[SCAN] CaCdO2 (No. 166): calculated lowest direct band-gap energy E_dir = 2.862 eV [measured: Cd0.5Ca0.5O (alloy, Fm-3m): optical gap = 2.83 eV]